Simulation summary

Experiment gives CdGa2S4 (I-4) a hole mass of 0.59 m_e (single crystal, 10 K, analysis of measured exciton spectra). r²SCAN+rVV10, averaged at 300 K predicts that defect chalcopyrite CdGa2S4 (I-4) has an average effective mass of holes of 1.29 m_e. When MgSiN2 (Pna21) is measured, the density is 3.12 g/cm³ (X-ray density, X-ray powder diffraction). r²SCAN+rVV10 predicts that chalcopyrite magnesium silicon nitride (#122) has a crystal density of 3.17 g/cc, a decomposition energy (negative if stable) of 32 meV per atom and a cohesive energy of 5.45 eV per atom. r2SCAN predicts that Cl15K6Rb4Tl5 (#12) has a heat of formation of -1.85 eV per atom. r2SCAN predicts that SnZr3 (#63) has a crystal density of 7.29 g/cc, a cohesive energy of 5.48 eV per atom and an electronic density of states at the Fermi level N(EF) of 0.69 per eV per atom. r2SCAN predicts that CaH4Y (#123) has a resistivity ρ at 300 K of 28.4 micro-ohm cm. r²SCAN+rVV10 gives chalcopyrite CdSnP2 (I-42d) a volume per atom of 25.2 Å^3/atom. r²SCAN+rVV10 gives F4O12Te7 (#15) a heat of formation of -1.36 eV per atom. r2SCAN predicts that C4Nb3Zr (#164) has a heat of formation of -0.69 eV per atom.